First-principles data

[GW (G0W0@PBE)] h-BN (P63/mmc): computed E_g^dir = 4.990 eV; vs experiment: BN (hexagonal (h-BN), P63/mmc): smallest direct gap = 6.45 eV (film, doped, 300 K, photocurrent excitation spectroscopy)
[PBE] BiGeSbTe4 (P2), +2.4% biaxial strain in the (001) plane (remark: doubtful: the gap is so narrow that the bands may be crossed or inverted): computed E_g^dir = 0.094 eV; vs experiment: unstrained BiGeSbTe4 (trigonal, R-3m): band gap = 0.2 eV
[GW (G0W0@PBE)] Ba2AlTaO6 (P4/mmm): computed E_g^dir = 2.842 eV
[PBE+D3(BJ)] S4SiSn (I-4): computed E_g^dir = 2.238 eV
[PBEsol] Zn2SeTe (P2), -1.2% biaxial strain in the (100) plane: computed E_g^dir = 0.410 eV; vs experiment: unstrained ZnSe0.5Te0.5 (alloy, F-43m): band gap = 2.12 eV
[mBJ] NaMgAs (P4/nmm): computed E_g^dir = 2.355 eV
[HSE06@PBE] AlGa5P6 (P3m1): computed E_g^dir = 2.428 eV
[LDA] H2Na2OS (Pm): computed E_g^dir = 3.140 eV
[PBEsol] magnesite (MgCO3) (R-3c), +1.2% uniaxial strain along [11-20]: computed E_g^dir = 5.565 eV
[HSE06@PBE] lanthanum lutetium oxide (P3m1), -0.75% uniaxial strain along [11-20] (remark: doubtful: the k-points may have missed a band edge, or a crossing of bands): computed E_g^dir = 6.347 eV; vs experiment: unstrained LaLuO3 (perovskite, Pnma): optical gap = 5.6 eV
[B3LYP] tetragonal PbTiO3 (P4mm): computed E_g^dir = 4.409 eV
[HSE06@PBE] 6H-silicon carbide, started as P63mc: computed E_g^dir = 4.190 eV; vs experiment: SiC (3C, F-43m): smallest direct gap = 6.0 eV (298 K)
[GLLB-SC] CdMgSSe (R3m), -2.4% uniaxial strain along [0001]: computed E_g^dir = 3.090 eV
[HSE03] GeMgO3Zn (P3m1): computed E_g^dir = 1.496 eV
[SCAN] Al3GaN4 (Pm), +2.4% shear strain between [100] and [010]: computed E_g^dir = 4.031 eV; vs experiment: Al0.75Ga0.25N (alloy, wurtzite, P63mc): band gap = 5.25 eV (film, 300 K, deep-UV photoluminescence)
[HSE06@PBE] CdS2Zn (R3m), -1.5% biaxial strain in the (10-10) plane, other dimensions held: computed E_g^dir = 2.454 eV